Calculated properties

AlNbO4 (aluminum orthoniobate) in Cmmm, no. 65 / SCAN / calculated band gap: 2.06 eV
ordered Mg0.75Cd0.25Te in P-43m, no. 215, at 2 GPa / hybrid DFT (HSE06) / calculated band gap: 2.88 eV [expt.: Mg0.75Cd0.25Te (alloy, F-43m): band gap 2.8 eV (film)]
MoNbN in Pmn2_1, no. 31 / DFT (r2SCAN) / calculated band gap: 0.00 eV
alpha-diarsenic tritelluride, -1% biaxial strain in the (001) plane / r2SCAN+D3(BJ) / calculated band gap: 0.54 eV [expt.: unstrained As2Te3 (monoclinic, C2/m): band gap 1.0 eV (0 K)]
Sn3GeS8 in P1 / hybrid DFT (HSE06) / calculated band gap: 3.00 eV
ZnV3 in P4/mmm, no. 123, on the lattice of V3Al / AM05 / calculated band gap: 0.00 eV
ZnMg2P2 in P3m1, no. 156, on the lattice of Mg2ZnAs2 / WC / calculated band gap: 0.79 eV
SnLa2Te in R-3m, no. 166 / DFT (r2SCAN) / calculated band gap: 0.00 eV
BaSbO3 in R-3, no. 148 / QSGW / calculated band gap: 2.39 eV [expt.: BaSbO3 (breathing-distorted cubic perovskite, Fm-3m): smallest direct gap 2.54 eV (powder, 300 K, diffuse reflectance spectroscopy)]
ordered MoGe0.25Sn0.75 in P-6m2, no. 187 / rev-vdW-DF2 / calculated band gap: 0.00 eV
AlCu2 in C2/m, no. 12 / PBEsol+D3 / calculated band gap: 0.00 eV
Al3CuRhPt in Pmm2, no. 25 / hybrid DFT (HSE06) / calculated band gap: 0.00 eV
L12 Pt3Mn, +2% biaxial strain in the (111) plane, other dimensions held / PBEsol+DMFT / calculated band gap: 0.00 eV
CsRbK2Au2Sb2 in Pm, -0.5% biaxial strain in the (001) plane / PBE0 / calculated band gap: 2.19 eV
L12 Ni3Cr in Pm-3m, no. 221 / DFT (r2SCAN) / calculated band gap: 0.00 eV
Ni3PdSi4 in Amm2, no. 38, +2% biaxial strain in the (100) plane / HSE12s / calculated band gap: 0.00 eV
ordered Sc0.25In0.5Al0.25N in R3m, no. 160, -1% biaxial strain in the (0001) plane / evGW0@r2SCAN / calculated band gap: 2.77 eV
Ga5HfTi2 in I4mm, no. 107 / DFT (r2SCAN) / calculated band gap: 0.00 eV
NbV2ZrN4 in P4/mmm, no. 123 / hybrid DFT (HSE06) (remark: not the ground state) / calculated band gap: 0.00 eV
PdNiAuIn in Pmmm, -1% biaxial strain in the (001) plane / HSE03 / calculated band gap: 0.00 eV
CsRbAgSb in Ama2, -1.5% biaxial strain in the (001) plane / TASK / calculated band gap: 2.24 eV
Lu4N2S2Se in C2/m, no. 12 / hybrid DFT (HSE06) / calculated band gap: 2.36 eV
RhYLiAs in F-43m, no. 216 / hybrid DFT (HSE06) / calculated band gap: 0.81 eV
AlPSeS2 in C2/m, no. 12 / PBEsol+D3 / calculated band gap: 0.45 eV